Simulation summary

Fe3Ni2 in P-3m1 | DFT-PBEsol | density of states within about 0.2 eV of the Fermi level 1.021 states/eV per atom | spin polarisation near the Fermi level -79.83 % | largest spin moment on one atom 2.747 μB [expt.: Fe0.6Ni0.4 (alloy, Fm-3m): ordered moment 2.44 μB (polycrystal, for Fe, 298 K, disordered, neutron scattering)]
TiTaAl in P6_3/mmc | DFT-PBEsol (remark: without LO-TO splitting) | top optical phonon 357 cm⁻¹
NpIr2Si2 in P4/nmm | DFT-PBEsol (remark: not the ground state) | density of states within about 0.2 eV of the Fermi level 1.864 states/eV per atom | spin polarisation near the Fermi level 74.59 % | largest spin moment on one atom 3.306 μB
Zr4GaB in P4/mcc | v2-sregTM | theoretical band gap 0.0 eV
krypton in Im-3m, external pressure of 3 GPa | DFT (LDA) | theoretical band gap 7.1 eV [expt.: Kr (solid, Fm-3m) at ambient pressure: band gap 11.7 eV (20 K, optical absorption)]
Ru3Rh2Co2 in C2/m | DFT-PBEsol | volume 13 Å³ per atom
delafossite ScCuO2 in R-3m, biaxial ε_∥ = +4.5%, (0001) plane | B1WC | theoretical band gap 3.6 eV [expt.: unstrained ScCuO2 (3-layer polytype, R-3m): optical gap 3.88 eV (powder, UV-vis absorption spectra)]
Mg2Co2Ga3 in C2/m | PBEsol+DMFT | theoretical band gap 0.0 eV